DFT results

- Ni2NBr in P3m1: LDA formation enthalpy 0.0 eV atom⁻¹
- C1 Ge2 Pb3 in #156: PBE formation enthalpy 0.8 eV atom⁻¹
- Co1 Ni6 Pt1 in #123: PBE (remark: doubtful: it includes the strain energy of another functional's geometry) formation enthalpy 0.0 eV atom⁻¹
- Ba2 Cu1 Ni2 O5 in #65: PBE+U formation enthalpy -1.8 eV atom⁻¹
- Co3 Mo4 Ni5 Sn4 in #215: PBEsol (remark: doubtful: it includes the strain energy of another functional's geometry) formation enthalpy 0.1 eV atom⁻¹
- In11 Ni6 Pr5 in #65: PBE formation enthalpy -0.4 eV atom⁻¹
- NiCu in P-6m2: LDA formation enthalpy 0.0 eV atom⁻¹
- HfTiO4 in Pc: PBE formation enthalpy -3.2 eV atom⁻¹ [expt.: HfTiO4 (orthorhombic alpha-PbO2 type, disordered, Pbcn): formation enthalpy -2034 kJ/mol (powder, 298 K, oxide-melt solution calorimetry with tabulated oxide enthalpies)]
- Au1 Br4 Ga1 in #12: LDA (remark: doubtful: it includes the strain energy of another functional's geometry) formation enthalpy -0.7 eV atom⁻¹
- Ga2SeS in P-3m1, P-3m1 order with 17% unlike pairs: rev-vdW-DF2 (remark: doubtful: it includes the strain energy of another functional's geometry) formation enthalpy -0.7 eV atom⁻¹
- In1 Sb1 Se2 Te1, 2D sheet: MACE-MPA-0 (machine-learned potential) formation enthalpy -0.3 eV atom⁻¹
- Ga1 In1 O6 Sc2 in #164: PBEsol formation enthalpy -2.5 eV atom⁻¹
- ordered MgCl1.5Br0.5 in #156: PBE+D3(BJ) formation enthalpy -1.9 eV atom⁻¹
- As2 Ba1 Co1 Fe1 in #119: PW91 (remark: doubtful: it includes the strain energy of another functional's geometry) formation enthalpy -0.5 eV atom⁻¹
- Ca1 Cu1 P1 in #194: PET-OMat-S (machine-learned potential) formation enthalpy -0.9 eV atom⁻¹
- Co3Nb4O12F2 in R-3m: PBE+U formation enthalpy -2.4 eV atom⁻¹
- N4 W3 Zr1 in #12: PBEsol formation enthalpy -0.5 eV atom⁻¹
- ordered Ge0.125Si0.875 in #8, P1 before optimization: SevenNet-0 (machine-learned potential) formation enthalpy 0.0 eV atom⁻¹
- Ge3 Ni2 Pt2 Si1 in #6: MACE-MPA-0 (machine-learned potential) formation enthalpy -0.5 eV atom⁻¹
- Ge3Si in P-4m2: PBEsol formation enthalpy 0.0 eV atom⁻¹
- BeZn3Se4 in P3m1: SevenNet-0 (machine-learned potential) formation enthalpy -0.7 eV atom⁻¹
- Hf1 O4 W1 in #123: PBEsol formation enthalpy -2.5 eV atom⁻¹
- Ge1 Sb4 Se8 Sn1 in #8: RPBE (remark: doubtful: it includes the strain energy of another functional's geometry) formation enthalpy -0.1 eV atom⁻¹
- HfW2NbO8 in P2/m: PBEsol formation enthalpy -2.4 eV atom⁻¹